According to r2SCAN+D3(BJ)-ATM+SOC, Al6P2As3Sb (P-4m2) has a theoretical Eg (direct) of 1.122 eV.
At the GW (G₀W₀@HSE06) level, Ag4S3O3 (P1) ((100)-plane biaxial strain: +1%) (remark: doubtful) shows a theoretical Eg (direct) of 0.990 eV.
At the DFT-PBEsol level, Cs3NaMoWO8 (P3m1) shows a min. optical phonon freq. at Γ (imag. as negative) of 27.46 cm-1, an average electronic part of the relative permittivity of 2.901, a direction-averaged n(0) of 1.703 and a signed birefringence (nε − nω) of 0.040.
According to rev-vdW-DF2, PbSn2Se2Te (P3m1) (remark: doubtful: the gap is so narrow that the bands may be crossed or inverted) has a theoretical energy gap of 0.07 eV.
According to DFT (r2SCAN), InGa2N3 (I-4m2) (+3% strain along [001], no Poisson relaxation) has a theoretical energy gap of 0.83 eV.
According to DFT-PBEsol, AgCuAl4 (P4/mcc) has an electron-phonon resistivity at 300 K of 7.9 uOhm cm.
According to DFT-PBEsol, Ba2SrCa3As6 (R32) has an average volume per atom of 29.7 Å3/atom.
According to optB86b-vdW, MgHg4STe4 (I-4m2) (remark: doubtful: it includes the strain energy of another functional's geometry) has a formation enthalpy of -0.23 eV per atom.
According to PET-OMAD-S (machine-learned potential), InPd (Pm-3m) has an average volume per atom of 17.1 Å3/atom.
According to MGGAC, WCuAl4 (P4/mmm) has a density of states within about 0.2 eV of the Fermi energy of 0.412 states/eV per atom.
At the DFT (LDA) level, Al5P3As2 (Imm2) shows a hole effective mass mh* harmonically averaged over directions of 0.407 m_0.
At the r2SCAN+rVV10 level, CoV (Pm-3m) shows an average volume per atom of 11.9 Å3/atom.
In experiments on AgNCO (R-3) at ambient pressure, the volume is 16.27 Å³/atom (diffraction). According to r2SCAN+D3(BJ)-ATM, rhombohedral silver fulminate (AgNCO) (at 12 GPa) has an average volume per atom of 12.3 Å3/atom.
As measured, unstrained WS2 (P63/mmc) has a smallest direct gap of 2.0 eV (300 K, A exciton transition energy, exciton binding not added). According to HSE06+D3(BJ), 2H-WS2 (P63/mmc) (+1.5% uniaxial strain along [11-20]) has a theoretical Eg (direct) of 2.156 eV.
According to LDA (VWN), CoAuIn3 (P3m1) (at 3 GPa) has a density of states within about 0.2 eV of the Fermi energy of 0.342 states/eV per atom.
At the DFT-PBEsol level, Ga4PAsSb2 (I-4) shows a hole effective mass mh* harmonically averaged over directions of 0.079 m_0, an isotropic shear modulus μ (Hill approximation) of 38.58 GPa, an E_Hill of 96.07 GPa, an elastic stiffness constant C11 of 99.38 GPa and an elastic stiffness constant C12 of 44.27 GPa.
At the HISS level, V5W4 (P-3m1) shows an average volume per atom of 14.1 Å3/atom.
Experimentally, unstrained ZnS (P63mc) has a volume of 19.81 Å³/atom (diffraction). According to PET-OMAD-S+D3(BJ) (machine-learned potential), wurtzite ZnS (-3% [1-100] uniaxial strain) has an average volume per atom of 18.5 Å3/atom.
According to DFT (LDA), Cu3Ge (Pm-3m) has a formation enthalpy of 0.01 eV per atom.
At the DFT (r2SCAN) level, Si2Ge3C (Imm2) (remark: without LO-TO splitting) shows an ω_max(Γ) of 651 cm-1.
At the DFT (r2SCAN) level, Be3Cd5S8 (R3m) shows an average volume per atom of 21.0 Å3/atom.
According to DFT-PBEsol, YScAlN3 (P3m1) has a bulk modulus K of 203 GPa.
At the DFT (r2SCAN) level, Li2InAlSeS3 (P1) shows an electron effective mass m* of 0.37 m_0.
According to hybrid DFT (HSE06), Ca2PF (Pmmn) (+3% biaxial strain in the (001) plane) has a lattice parameter a of 4.005 Å, a unit-cell parameter b of 4.406 Å, a unit-cell parameter c of 10.01 Å, a theoretical density of 2.446 g/cm3, an average distance from each atom to its closest neighbor of 2.620 Å and a minimum distance from F to its nearest neighbors of 2.338 Å.